Simulation summary

tetragonal CdHgSe2 (P-4m2) / DFT (PBEsol) / bulk modulus 52 GPa
trigonal Ni2RuGa3 (P-3m1) / DFT (PBEsol) / formation energy -0.4 eV per atom
trigonal PdPtSn2 (P-3m1) / PW91 / density of states within about 0.2 eV of the Fermi level 0.408 states/eV per atom / mean Fermi velocity 8.937 10⁵ m/s
rhombohedral KYS2 (R-3m) / DFT-LDA / volume 24 Å³ per atom [lab value: volume 25.54 Å³/atom (293 K, diffraction)]
rhombohedral perovskite LaAlO3, ε_biax = -0.5% in the (0001) plane / DFT (PBEsol) / mean lattice thermal conductivity at 300 K 7.394 W/(m K) / lattice thermal conductivity across the c axis at 300 K 6.789 W/(m K) / lattice thermal conductivity along the c axis at 300 K 8.604 W/(m K) / mean lattice thermal conductivity at 300 K with a single isotope of each element 7.401 W/(m K) [lab value: unstrained LaAlO3 (R-3c): thermal conductivity 0.32 W/(cm K) (single crystal, substrate at superconducting YBCO bolometer operating temperature), thermal conductivity 9 W/(m K) (295 K), thermal conductivity 11.5 W/(m K) (295 K, dc heated bar)]
β-PbO2 (P42/mnm) / DFT (PBE) / volume 15 Å³ per atom [lab value: volume 13.87 Å³/atom (diffraction)]
D022 TiAl3 / DFT (PBEsol) / resistivity times mean free path, ρλ (in the basal plane) 14.07 10⁻¹⁶ Ω m² / resistivity times mean free path, ρλ (along c) 15.26 10⁻¹⁶ Ω m²
In2NP (R3m) / PET-OMAD-S (machine-learned potential) / shear modulus (Hill average) 34.61 GPa / Young's modulus (Hill average) 91.51 GPa / elastic constant C11 134.2 GPa / elastic constant C12 55.05 GPa / elastic constant C13 56.53 GPa / elastic constant C33 170.9 GPa